{"compound": "Ga3TeSe2", "space_group": "C2/m", "method": "r²SCAN+D3(BJ)", "enthalpy of formation [eV atom⁻¹]": -0.57}
{"compound": "Rh2NiCuAl6", "space_group": "Amm2", "method": "DFT-r2SCAN", "enthalpy of formation [eV atom⁻¹]": -0.64}
{"compound": "In2Al2PAs3", "space_group": "Cmmm", "method": "PBEsol+D3", "remark": "doubtful: it includes the strain energy of another functional's geometry", "enthalpy of formation [eV atom⁻¹]": -0.11}
{"compound": "SiSe2", "space_group": "P21/c", "lab value": "SiSe2 (Ibam): formation enthalpy -180 kJ/mol (298 K, thermochemical tables)", "method": "r²SCAN+rVV10", "remark": "doubtful: it includes the strain energy of another functional's geometry", "enthalpy of formation [eV atom⁻¹]": -0.50}
{"compound": "W8Zn", "space_group": "I4/mmm", "method": "DFT-PBEsol", "enthalpy of formation [eV atom⁻¹]": 0.15}
{"compound": "SrReTeO6", "space_group": "P312", "method": "DFT-HSE06", "enthalpy of formation [eV atom⁻¹]": -1.63}
{"compound": "HgWO4", "space_group": "I4_1/a", "lab value": "HgWO4 (C2/c): formation enthalpy -937 kJ/mol, or -1.62 eV/atom (298 K)", "method": "DFT (LDA)", "remark": "doubtful: it includes the strain energy of another functional's geometry", "enthalpy of formation [eV atom⁻¹]": -1.82}
{"compound": "Hf4C2GeZn", "space_group": "P-6m2", "method": "PBEsol+SOC", "enthalpy of formation [eV atom⁻¹]": -0.74}
{"compound": "SrNiS3", "space_group": "P6_3/mmc", "method": "MS2", "remark": "doubtful: it includes the strain energy of another functional's geometry", "enthalpy of formation [eV atom⁻¹]": -0.96}
{"compound": "VMoCl6", "space_group": "R-3", "method": "DFT-r2SCAN", "enthalpy of formation [eV atom⁻¹]": -1.33}
{"compound": "Sn2GeSe3", "space_group": "C2/c", "method": "PET-MAD-S 1.6 (machine-learned potential)", "enthalpy of formation [eV atom⁻¹]": -0.31}
{"compound": "LiGaS2", "space_group": "Amm2", "method": "DFT-r2SCAN", "enthalpy of formation [eV atom⁻¹]": -1.07}
{"compound": "NbCu2", "space_group": "Immm", "method": "DFT-PBEsol", "enthalpy of formation [eV atom⁻¹]": 0.10}
{"compound": "ScOI", "space_group": "Pmmn", "method": "vdW-DF-C09", "remark": "doubtful: it includes the strain energy of another functional's geometry", "enthalpy of formation [eV atom⁻¹]": -3.08}
{"compound": "Zr4Pd5In", "space_group": "P4/mmm", "method": "r²SCAN-L", "remark": "doubtful: it includes the strain energy of another functional's geometry", "enthalpy of formation [eV atom⁻¹]": -0.54}
{"compound": "Pb3SeTe2", "space_group": "P-3m1", "method": "BLYP", "enthalpy of formation [eV atom⁻¹]": -0.55}
{"compound": "LuBiAl2O6", "space_group": "P4/mmm", "method": "DFT-PBEsol", "enthalpy of formation [eV atom⁻¹]": -2.63}
{"compound": "Rh3Pt2Ni", "space_group": "P3m1", "method": "DFT-HSE06", "remark": "not the ground state; doubtful", "enthalpy of formation [eV atom⁻¹]": -0.11}
{"compound": "KNaCu2S2", "space_group": "Pmma", "system": "Cm order with 57% unlike pairs", "method": "PET-OMat-S (machine-learned potential)", "enthalpy of formation [eV atom⁻¹]": -0.67}
{"compound": "VGa", "space_group": "Cmcm", "method": "DFT-r2SCAN", "remark": "doubtful: it includes the strain energy of another functional's geometry", "enthalpy of formation [eV atom⁻¹]": -0.18}
{"compound": "ZrTaNbMoS8", "space_group": "Pmm2", "method": "HSE06+D3(BJ)", "enthalpy of formation [eV atom⁻¹]": -1.27}
{"compound": "Fe3Ni", "space_group": "R-3m", "method": "vdW-DF-cx", "enthalpy of formation [eV atom⁻¹]": 0.02}
{"compound": "VMo4S4Se6", "space_group": "P3m1", "method": "r²SCAN+rVV10", "remark": "doubtful", "enthalpy of formation [eV atom⁻¹]": -0.67}
{"compound": "Sc2Ti2O7", "space_group": "Fd-3m", "method": "N12", "enthalpy of formation [eV atom⁻¹]": -3.11}